First-principles data

Calculations on Mn₂RaN₂ (P3̄m1) with DFT-r2SCAN yield a cell volume per atom of 15.6 Å³ per atom.
With r2SCAN+rVV10, we obtain for InFeBiTe₄ (Pc) a cell volume per atom of 32.3 Å³ per atom.
Calculations on Al₂Li₃H₄ (R3̄m) (no spin) with r2SCAN+rVV10 yield a calculated density of 1.51 g/cc, a cohesive energy E_c of 2.68 eV atom⁻¹ and an electronic DOS g(E_F) of 0.074 per eV per atom.
With r2SCAN+DMFT at 600 K with a fixed double counting, we obtain for Cu₆PdCo (Fm3̄m) (double counting: fixed, bands: r2scan, kelvin: 600) a magnetic-ion share of the DMFT DOS at the gap edge where that share is smaller (0 if gapless or if a wide band sets the gap) of 0.00 %.
With r2SCAN+U, we obtain for Ca₅MgFe₄C₁₄O₄₀ (P1̄) a cell volume per atom of 11.8 Å³ per atom.
With DFT-r2SCAN, we obtain for AlNi₄Si₃ (P6̄m2) a formation enthalpy of -0.47 eV atom⁻¹.
Calculations on Ga₃NiO₃ (P6₃/m) with DFT-r2SCAN yield a maximum local magnetic moment of 0.40 μB, a magnetization of 0.00 T and an energy advantage of parallel spin alignment over the best alternative arrangement of -11 meV per magnetic atom.
Calculations on VB₂O₄ (P2₁/c) (double counting: following, bands: pbesol, kelvin: 600) with PBEsol+DMFT at 600 K yield a magnetic-ion share of the DMFT DOS at the gap edge where that share is smaller (0 if gapless or if a wide band sets the gap) of 88 %.
Calculations on VSbO₄Se (P2₁) with r2SCAN+U+rVV10 yield a calculated density of 5.04 g/cc and a formation energy ΔE_cp relative to the most competing phases of 77 meV/atom.
Calculations on ReLiO₄ (C2/m) with DFT-r2SCAN yield a cell volume per atom of 13.7 Å³ per atom. Measurements on ReLiO4 (P-1) find a volume of 14.47 Å³/atom (diffraction).
With DFT-r2SCAN, we obtain for Nb₁₂MnO₁₁ (I4/mmm) a calculated band gap E_g of 0.00 eV.
Calculations on BiAl₅P₄ (P2₁) with DFT-r2SCAN yield a cell volume per atom of 22.4 Å³ per atom.
Calculations on SnScLi (F4̄3m) with DFT-r2SCAN yield a calculated density of 4.52 g/cc, a formation energy ΔE_cp relative to the most competing phases of 236 meV/atom, a cohesive energy E_c of 3.36 eV atom⁻¹ and an electronic DOS g(E_F) of 0.15 per eV per atom.
With DFT-r2SCAN, we obtain for SnCuRu₂ (P3) a cell volume per atom of 14.9 Å³ per atom.
Calculations on GaMnIr₂ (Fm3̄m) with DFT-r2SCAN yield a shear modulus G of 94 GPa and a Young's modulus of 248 GPa.
Calculations on TeSeO₄ (Cc) with diffusion Monte Carlo on cohesion (with LDA's fixed nodes) yield an E_coh (DMC) of 3.42 eV atom⁻¹.
With r2SCAN+rVV10, we obtain for LaTe₃ (Cmcm) (no spin) a calculated density of 6.70 g/cc, a cohesive energy E_c of 4.19 eV atom⁻¹ and an electronic DOS g(E_F) of 0.196 per eV per atom. Measurements on LaTe3 (orthorhombic (pseudotetragonal), Cmcm) find a density of 6.88 g/cm³.
Calculations on Fr2NiFeO4 (P21/m) with r2SCAN+U yield a cell volume per atom of 19.1 Å³ per atom.
With DFT-r2SCAN, we obtain for AlBe₄O₄N (R3̄m) a calculated density of 3.22 g/cc, a formation energy ΔE_cp relative to the most competing phases of 77 meV/atom and a cohesive energy E_c of 6.13 eV atom⁻¹.
With DFT-PBEsol, we obtain for the (210) surface of FeHfP (Pnma) (no spin) a WF of 4.13 eV.
With DFT-r2SCAN, we obtain for Ru₂Sm₂Ce (C2/c) a shear modulus G of 26 GPa and a Young's modulus of 69 GPa.
With r2SCAN+rVV10, we obtain for SnIrTeSe6 (P-31c) a calculated density of 6.93 g/cc, a formation energy ΔE_cp relative to the most competing phases of 4 meV/atom, a cohesive energy E_c of 3.61 eV atom⁻¹ and an electronic DOS g(E_F) of 0.44 per eV per atom.
Calculations on PtMn₂SrTe₆ (C2/m) with DFT-r2SCAN yield a maximum local magnetic moment of 4.10 μB, a magnetization of 0.29 T, an abs(P(E_F)) of 99 % and an energy advantage of parallel spin alignment over the best alternative arrangement of 7 meV per magnetic atom.
Calculations on WSi (P2₁3) with DFT-r2SCAN yield a cell volume per atom of 14.3 Å³ per atom.
Calculations on CoAlB3O7(OH) (Cmce) with DFT-r2SCAN yield a shear modulus G of 178 GPa and a Young's modulus of 434 GPa.
With DFT-r2SCAN, we obtain for ScCoO₃ (Pnma) a shear modulus G of 118 GPa and a Young's modulus of 303 GPa.
Calculations on Au₅BO₄ (P4̄2m) with DFT-r2SCAN yield a calculated density of 11.90 g/cc, a formation energy ΔE_cp relative to the most competing phases of 318 meV/atom, a cohesive energy E_c of 3.84 eV atom⁻¹ and an electronic DOS g(E_F) of 0.32 per eV per atom.
With r2SCAN+U, we obtain for Tc₃CrCu₃LuO₁₂ (R3̄) a formation enthalpy of -1.81 eV atom⁻¹.
Calculations on Ca2SnI3 (R-3m) with DFT-HSE06 yield a calculated band gap E_g of 1.25 eV.
Calculations on the (0001) surface of PtRhCoFe₆ (P3̄m1) with DFT-r2SCAN yield a surface energy γ of 2.21 J/m2.
Calculations on Ga₃CuO₅ (C2/m) with DFT-r2SCAN yield a cell volume per atom of 10.8 Å³ per atom.
Calculations on Ga₄CrGe (C2/m) with DFT-r2SCAN yield a formation enthalpy of -0.03 eV atom⁻¹.